Calculated properties

crystal; symmetry; case; method; remark; result; expt.
KGaTe2; I-42d; -; AM05; -; formation energy per atom -0.6 eV per atom; -
FeZn2Al6; P-62m; +1% biaxial strain in the (0001) plane; HSE06 hybrid DFT; -; computed bandgap energy 0.0 eV; -
Hf2ZrSeTe5; P3m1; -; MACE-MPA-0 (machine-learned potential); doubtful: it includes the strain energy of another functional's geometry; formation energy per atom -0.9 eV per atom; -
Mg3WPd12; No. 123; -; r2SCAN meta-GGA; -; formation energy per atom -0.4 eV per atom; -
C10H4Cl2N2S; No. 2; at p = 6 GPa; rVV10; doubtful; hole eff. mass (directional harmonic avg.) 0.910 m_0; -
NiAg; No. 51; alternating spin-up and spin-down (010) planes; HSE06 hybrid DFT; -; computed bandgap energy 0.0 eV; -
PbAs2S4; No. 166; -; r2SCAN meta-GGA; -; effective mass of electrons 0.23 m_0; -
ordered Sb2S0.5Se1.5Te; No. 160; -3% equibiaxial strain in (0001); sX-LDA; -; computed minimum direct energy gap 0.571 eV; -
TaWNiAl; F-43m; -; HSE06 hybrid DFT; -; "DOS near EF (about ±0.2 eV) 0.233 states/eV per atom; mean Fermi velocity ⟨vF⟩ 2.330 10⁵ m/s"; -
SnCd5SeTe5; No. 6; -; HSE06 hybrid DFT; -; computed bandgap energy 0.8 eV; -
MoTe2 (molybdenum(IV) telluride); No. 187; at p = 2 GPa; DSH; doubtful; refractive index at 589 nm 4.830; MoTe2 (2H, P63/mmc) at ambient pressure: refractive index 3.3 (at 1550 nm, along c, spectroscopic ellipsometry)
VPt3; Pmmn; -; r2SCAN meta-GGA; -; formation energy per atom -0.5 eV per atom; VPt3 (I4/mmm): formation enthalpy -110 kJ/mol (direct synthesis calorimetry at 1473 K)